Computed values

orthorhombic InS by HSE -> calculated band gap 1.68 eV [expt.: band gap = 2.11 eV (orthorhombic, single crystal, 10 K, optical absorption)]
In₃PAsSb (space group Cm, no. 8), (010) face, 4.4 Å thick film by GGA-PBEsol -> calculated band gap 1.44 eV
KZnLaH₆ (space group P3m1, no. 156), Va(Zn)⁰, 54-atom simulation cell by GGA-PBEsol -> mean outward shift of the defect site's first shell of neighbours 0.207 Å, largest shift of a host atom 0.313 Å
Ag₃InBi₂O₆ (space group C2/m, no. 12) by GGA-PBEsol (remark: doubtful: the cell and its end members may not have kept one structure) -> energy of mixing from AgInO2 and AgBiO2 in the R-3m structure -8.939 meV/atom
cubic V₄GaS₈, (001) face, 9.6 Å thick film by r²SCAN (remark: doubtful) -> work function 5.26 eV
Nb₂TiMoN₄ (space group P3̄m1, no. 164), W(Ti), 1/4 substitution by GGA-PBE -> lattice constant a 2.903 Å, lattice constant c 11.45 Å, mean distance from the doped site to its 6 nearest neighbours 2.160 Å, change in volume per atom 0.053 %
pseudocubic CdIn₂Se₄, S(Se), 1/16 substitution by r²SCAN -> substitution energy -0.05 eV
PbCdTe₂ (space group R3m, no. 160), ultrathin sheet, 2 ML by PET-OMat-S+D3(BJ) (machine-learned potential) -> cleavage energy 0.33 J/m2
ordered Al₀.₇₅Ga₀.₂₅N (space group P4̄3m, no. 215) by LDA -> volume 10.4 Å³/atom
PbSn₃O₈ (space group Cmmm, no. 65), (100) face, 10.2 Å thick film by PBE+D3 (remark: doubtful: it includes the strain energy of another functional's geometry) -> surface energy 1.30 J/m2
LiNbO₃ (space group C2/c, no. 15), (001) face, 19.6 Å thick film by r²SCAN -> mean distance to the nearest neighbour 1.895 Å, distance between the film's outermost nuclei 20.94 Å, shortest distance between two atoms 1.745 Å
InGaSeTe (space group R3m, no. 160), ultrathin sheet, 1 monolayer by HSE -> calculated smallest direct gap 1.202 eV